Sr2Al3Sn (R-3m) by DFT-LDA -> calculated band gap 0.00 eV
cubic CdS (F-43m) by PET-MAD-S 1.6 (machine-learned potential) -> volume 25.4 Å³/atom; vs measured: volume 24.81 Å³/atom (diffraction)
NbS2 (R-3m), under an applied pressure of 0.5 GPa by r²SCAN+D3(BJ) -> volume 19.6 Å³/atom
TeS2 (R-3m), uniaxially strained by +2.4% along [11-20] by rev-vdW-DF2 (remark: without LO-TO splitting) -> top optical phonon 279 cm-1
Mg2Sn2Se3Te (Cm), at the lattice parameters of Mg2Pb2Se3Te by r²SCAN (remark: doubtful) -> mean electronic relative permittivity 13.09, long-wavelength refractive index (mean over directions) 3.618
CaFe2O4-type SrIn2O4, -1.6% isotropic strain within the (001) plane by PET-MAD-S 1.6+D3(BJ) (machine-learned potential) -> volume 12.9 Å³/atom; vs measured: unstrained SrIn2O4 (Pnma): volume 13.10 Å³/atom (diffraction)
InTaO4 (C2/m) by GGA-PBEsol -> calculated smallest direct gap 3.859 eV
Sc3Pt2Ga (P4/mmm) by MACE-MPA-0 (machine-learned potential) -> bulk modulus 108 GPa